GLLB-SC run on Cs2AgSbCl6 double perovskite (Fm-3m) finished: calculated smallest valence-to-conduction band gap at the same k-point = 3.316 eV
rVV10 run on C2H6Hg2O6S2 (C2/c), under an applied pressure of 6 GPa finished: calculated smallest valence-to-conduction band gap at the same k-point = 2.491 eV
B3LYP run on Ge6SnSe8 (R-3) finished: calculated smallest valence-to-conduction band gap at the same k-point = 1.350 eV
MN12-SX run on Pb2Zr3O8 (C2/m), +1.5% biaxial strain parallel to (010) finished: calculated smallest valence-to-conduction band gap at the same k-point = 4.789 eV
M06-SX run on C5FeO5 (C2/c) finished: calculated smallest valence-to-conduction band gap at the same k-point = 5.320 eV
rSCAN run on KAuS2 (Cmcm) finished: calculated smallest valence-to-conduction band gap at the same k-point = 1.501 eV
DFT (LDA) run on C7H4BrNO (P21) finished: calculated smallest valence-to-conduction band gap at the same k-point = 2.674 eV
TPSS run on MgSiO3 post-perovskite (Cmcm) finished: calculated smallest valence-to-conduction band gap at the same k-point = 5.294 eV; vs experiment: MgSiO3 (enstatite, Pbca): band gap = 8.8 eV (300 K, normal-incidence specular reflectance)
DFT-PBEsol run on Zr3Pt2NiSi3 (Imm2), in the Ti3Pt2NiSi3 lattice finished: calculated smallest valence-to-conduction band gap at the same k-point = 1.068 eV
DFT-HSE06 run on B1 YN, -0.5% biaxial strain parallel to (111) finished: calculated smallest valence-to-conduction band gap at the same k-point = 1.501 eV, energy relative to the unstrained structure = 0.911 meV/atom, mean biaxial stress (tension positive) = -2.023 GPa; vs experiment: unstrained YN (Fm-3m): smallest direct gap = 1.45 eV (powder, optical absorption edge)
DSH run on Sc2Si4O11 (P-1), uniaxial [100] strain of -1.6% finished: calculated smallest valence-to-conduction band gap at the same k-point = 8.380 eV
r²SCAN0 run on CaCdNb4O12 (C2/m), -1.5% uniaxial strain along [010] finished: calculated smallest valence-to-conduction band gap at the same k-point = 5.989 eV
HSE06+D3(BJ) run on InGa5Te3Se3 (Cm), +1% biaxial strain parallel to (001), zero out-of-plane strain finished: calculated smallest valence-to-conduction band gap at the same k-point = 1.668 eV
DFT-HSE06 run on SrTa4O11 (P6322) finished: calculated smallest valence-to-conduction band gap at the same k-point = 5.197 eV
HSE06+D3(BJ) run on CN6O (Pnma), under an applied pressure of 4 GPa finished: calculated smallest valence-to-conduction band gap at the same k-point = 4.577 eV, optical transition energy (median) = 7.729 eV
WC run on LaLiCdAs2 (P3m1), +0.75% biaxial strain parallel to (0001) finished: calculated smallest valence-to-conduction band gap at the same k-point = 0.931 eV
DFT-r2SCAN run on Pb2Sn2HgS5 (Cm) finished: calculated smallest valence-to-conduction band gap at the same k-point = 0.794 eV
DFT-HSE06 run on Mg6Te5Se (C2/m) finished: calculated smallest valence-to-conduction band gap at the same k-point = 1.156 eV, GH = 34.92 GPa, Hill Young's modulus EH = 85.79 GPa, νH = 0.228, polycrystalline longitudinal sound velocity = 4.561 km s⁻¹, aggregate shear-wave velocity VS = 2.706 km s⁻¹
PBEsol+U run on Ba2UCdO6 (Fm-3m) finished: calculated smallest valence-to-conduction band gap at the same k-point = 2.920 eV
DD-RSH-CAM run on FrAg2CuSe2 (C2/m) finished: calculated smallest valence-to-conduction band gap at the same k-point = 3.880 eV
DFT-HSE06 run on ordered In0.6Al0.2Ga0.2P0.4As0.6 (Pm), uniaxial [001] strain of -1.6% finished: calculated smallest valence-to-conduction band gap at the same k-point = 1.107 eV, energy relative to the unstrained structure = 2.280 meV/atom, axial stress under uniaxial loading (tensile positive) = -1.829 GPa
rSCAN run on Ag2PbSiSe2Te2 (C2) finished: calculated smallest valence-to-conduction band gap at the same k-point = 1.238 eV
HSEsol run on Cd2SnMgO4 (Imm2) finished: calculated smallest valence-to-conduction band gap at the same k-point = 1.980 eV
r²SCAN+D3(BJ) run on CsGeO6Cl (P312), uniaxial [11-20] strain of -0.8% finished: calculated smallest valence-to-conduction band gap at the same k-point = 2.978 eV
HSE06+D3 run on SiH8 (I-4m2), under an applied pressure of 1 GPa finished: calculated smallest valence-to-conduction band gap at the same k-point = 8.486 eV, harmonic average of the effective mass of holes over crystal directions = 2.363 m_0
BLYP+D3 run on C4H5N3O2 (P1), under an applied pressure of 8 GPa finished: calculated smallest valence-to-conduction band gap at the same k-point = 1.900 eV
DFT-HSE06 run on Pb3ZrTi2O9 (P4/mmm), at 3 GPa finished: calculated smallest valence-to-conduction band gap at the same k-point = 2.751 eV
DFT (LDA) run on MgWN2 (P63/mmc), +2% biaxial strain parallel to (0001) finished: calculated smallest valence-to-conduction band gap at the same k-point = 1.597 eV
DFT-r2SCAN run on Sc2GaF9 (P-3m1), -3.6% uniaxial strain along [0001] finished: calculated smallest valence-to-conduction band gap at the same k-point = 7.234 eV
DFT-HSE06 run on Cu2SnTe3 (Imm2), +0.5% biaxial strain in the (010) plane (remark: doubtful) finished: calculated smallest valence-to-conduction band gap at the same k-point = 0.285 eV
DFT-HSE06 run on ordered In0.5Ga0.5P0.5Sb0.5 (P3m1) finished: calculated smallest valence-to-conduction band gap at the same k-point = 0.598 eV
HSE06+D3(BJ) run on ordered Ti0.5Zr0.5SSe (P-3m1) finished: calculated smallest valence-to-conduction band gap at the same k-point = 0.963 eV